Simulation summary

According to HSE06 hybrid DFT, Sc3Zn2CdGa3O12 (Cm) (-3% uniaxial strain along [010], other dimensions held) has a calculated min. direct gap of 3.990 eV. According to B3LYP, B1 yttrium mononitride has a calculated electronic band gap of 1.62 eV. Experimentally, YN (Fm-3m) has a band gap of 1.5 eV. At the PBE+D3 level, Ge2Si9C (P3m1) ((0001) in-plane biaxial strain of -0.8%) shows a volume of 18.9 Å³/atom. At the rSCAN level, lead hafnate (I4/m) shows a calculated electronic band gap of 2.74 eV. In experiments on PbHfO3 (perovskite, Pbam), the band gap is 3.4 eV (optical measurement). According to DFT (PBEsol), CsRbSiBrI5 (Imm2) has a density of 4.612 g/cm^3, an average distance from each atom to its closest neighbor of 2.890 Å, a unit-cell parameter a of 7.887 Å, a lattice parameter b of 7.928 Å, a c lattice constant of 11.07 Å and a ⟨d⟩ from the Si site to its 6 NNs of 2.626 Å. At the DFT-LDA level, t-hafnia (at p = 8 GPa) shows a lowest Γ-point phonon frequency excluding acoustic modes (imaginary reported as negative) of 113.9 cm^-1, a ⟨ε∞⟩ of 5.261, a zero-frequency electronic refractive index (directional average) of 2.294 and an optical anisotropy Δn (ne − no) of -0.083. In experiments on HfO2 (phase not stated) at ambient pressure, the electronic permittivity is 4 (refractive index squared) and the refractive index is 1.95 (infrared). At the DFT (PBE) level, Al2ScLuO6 (P3m1) shows an E_form of -3.06 eV/atom. According to PBEsol+D3(BJ), sodium sulphide (P6_3/mmc) (at p = 8 GPa) has a hole effective mass (harmonic mean over directions) of 0.532 m0. At the DFT (PBEsol) level, CdCoO2 (Pmmm) shows a calculated electronic band gap of 0.00 eV. At the LAK level, Ni (Fm-3m) shows an electronic density of states at the Fermi level N(EF) of 1.118 states/eV per atom, a mean Fermi velocity ⟨vF⟩ of 3.796 10⁵ m/s, a spin polarisation near the Fermi level of -77.31 % and a largest local spin magnetic moment μ_spin of 0.843 Bohr magnetons. In experiments on it, the ordered moment is 0.62 μB (for Ni, neutron scattering). According to MS2, tantalum digermanide (P6_222) ((0001) in-plane biaxial strain of +0.75%) has a DOS within ~0.2 eV of EF of 0.376 states/eV per atom. According to HSE06+D3(BJ), corundum-type In2O3 (R-3c) has a calculated min. direct gap of 2.748 eV. Measurements on In2O3 (cubic, Ia-3) find a band gap of 2.8 eV. At the DFT (PBE) level, Ga5AlP6 (Cm) shows a hole effective mass (harmonic mean over directions) of 0.220 m0. According to DFT (PBE), a sheet of HfSnMoS6 has an electron affinity of 5.53 eV. According to DFT (PBE), Sr2TiNbO6 (P4/mmm) ((001) in-plane biaxial strain of -1%) has a unit-cell parameter a of 3.967 Å, a c lattice constant of 8.054 Å, a density of 5.398 g/cm^3, an average distance from each atom to its closest neighbor of 2.139 Å, a shortest Sr–X distance (X in the first shell) of 2.738 Å and a maximum first-shell bond length around strontium of 2.918 Å. According to DFT (PBE), Al3B2N3Sb2 (R3m) (at p = 4 GPa) (remark: doubtful) has a DOS within ~0.2 eV of EF of 0.186 states/eV per atom. According to revTPSS, TiVSi4 (Amm2) has a DOS within ~0.2 eV of EF of 0.480 states/eV per atom. According to PBE+D3(BJ), ordered BiSbS1.5Te1.5 (Cm) (under biaxial strain of +2% in the (010) plane, other dimensions fixed) has a hole effective mass (harmonic mean over directions) of 0.275 m0, an E(ε) − E(0) of 4.997 meV/atom and a mean in-plane normal stress in the tension-positive convention of 1.315 GPa. According to r2SCAN meta-GGA, Ga6AlSb7 (Imm2) (at p = 1.5 GPa) has a hole effective mass (harmonic mean over directions) of 0.095 m0. At the TASK level, MgTlH3 (Pm-3m) shows a hole effective mass (harmonic mean over directions) of 0.470 m0. According to DFT (PBE), CdCo3O4 (P-4m2) (remark: not the ground state) has a volume of 12.7 Å³/atom. At the DFT (PBE) level, Co4GeTi (P-6m2) shows a DOS within ~0.2 eV of EF of 1.050 states/eV per atom, a spin polarisation near the Fermi level of -16.06 % and a largest local spin magnetic moment μ_spin of 0.444 Bohr magnetons. At the DFT (PBE) level, ordered Sn0.25Si0.75C (P-43m) (uniaxial strain ∥ [111]: +1%, transverse dimensions constant) shows a calculated min. direct gap of 1.754 eV. At the r2SCAN meta-GGA level, Ag2CuAl (Pmm2) (lattice fixed to that of Ag2CuSn) shows an average distance from each atom to its closest neighbor of 2.720 Å and a ⟨d⟩ from the Al site to its 12 NNs of 2.913 Å.